DFT results

PbGeCO (P3m1) by PBE+D3(BJ) -> volume 16.1 Å³/atom
rock-salt BaS, +1% uniaxial strain along [110] by GW (G₀W₀@LDA) -> calculated smallest direct gap 3.608 eV; vs observed: unstrained BaS (NaCl structure, Fm-3m): smallest direct gap = 3.94 eV (2 K, at X)
cubic Laves phase Au2Na, on the lattice of Au2Bi by PBE -> density of states within about 0.2 eV of the Fermi level 0.269 states/eV per atom
ordered Ge0.5Si0.5N (P3m1) by PBE+D3(BJ) -> calculated smallest direct gap 1.462 eV
TiSi2C3 (P3m1) by r2SCAN (remark: doubtful: it includes the strain energy of another functional's geometry) -> formation energy 0.34 eV/atom
Ni3Al4 (C2/m) by PBEsol -> lattice constant a 11.24 Å, lattice constant b 3.843 Å, lattice constant c 4.770 Å, density 4.809 g/cm³, mean distance to the nearest neighbour 2.394 Å, β of the conventional cell 107.9 °
columbite TiO2 by r2SCAN0 -> calculated smallest direct gap 5.330 eV; vs observed: TiO2 (anatase, I41/amd): smallest direct gap = 3.98 eV (experiment quoted from earlier work)
BePbN2 (P-6m2) by LDA -> volume 14.0 Å³/atom
FePdCo2 (I4/mmm), -1.2% biaxial strain in the (001) plane by EAM (force field) -> volume 12.3 Å³/atom
stannite Cu2HgSnSe4 by r2SCAN0 -> calculated band gap 1.13 eV; vs observed: band gap = 0.17 eV (stannite, 300 K, direct)
Na3Mn2Ag2O6 (P-31m) by PBE+U -> volume 13.2 Å³/atom
layered hexagonal AlN (P63/mmc), -0.75% biaxial strain in the (10-10) plane by r2SCAN -> energy relative to the unstrained cell 1.295 meV/atom, mean in-plane stress, positive in tension -2.589 GPa
Ga2InP3 (P3m1), -2.25% biaxial strain in the (0001) plane by GLLB-SC -> hole mass (harmonic mean over directions) 0.268 m_e
CoRuGeSi (Pm) by PBE -> formation energy -0.34 eV/atom
ordered MgS0.5Se0.5 (P3m1) by PBE -> shear modulus (Hill average) 17.62 GPa, Young's modulus (Hill average) 47.31 GPa, elastic constant C11 75.92 GPa, elastic constant C12 41.27 GPa, elastic constant C13 35.19 GPa
Ba2HfNbO6 (P4/mmm) by PBEsol -> density 7.679 g/cm³, mean distance to the nearest neighbour 2.214 Å, lattice constant a 4.108 Å, lattice constant c 8.227 Å, mean distance from the Ba site to its 12 nearest neighbours 2.906 Å
ordered InP0.5As0.5 (P-4m2) by r2SCAN -> volume 27.1 Å³/atom
ZrCu (Pm-3m), +1.5% biaxial strain in the (001) plane, other dimensions held by TPSS -> density of states within about 0.2 eV of the Fermi level 1.411 states/eV per atom, mean Fermi velocity 2.883 10⁵ m/s
Hf5Ni9As7 (Amm2) by PBE -> volume 14.7 Å³/atom
BaCrSb2 (I4/mmm), +1.2% uniaxial strain along [100] by MACE-MPA-0 (machine-learned potential) -> volume 31.2 Å³/atom
Cu5Co3 (P-6m2) by EAM (force field) -> elastic constant C44 15.86 GPa, Poisson's ratio (Hill average) 0.435, longitudinal speed of sound in a polycrystal 4.408 km/s, transverse speed of sound in a polycrystal 1.499 km/s, elastic Debye temperature 217.0 K
ordered Hf0.5Zr0.25Ti0.25O2 (Cm) by PBE -> calculated band gap 2.08 eV
ordered ScHf2.5Zr0.5N (Amm2) by PBE -> volume 18.7 Å³/atom
Pd8In2Se (P4/mmm), +6.75% shear strain between [100] and [001] by LDA -> density of states within about 0.4 eV of the Fermi level 0.363 states/eV per atom, energy relative to the unstrained cell 17.39 meV/atom, shear stress 5.361 GPa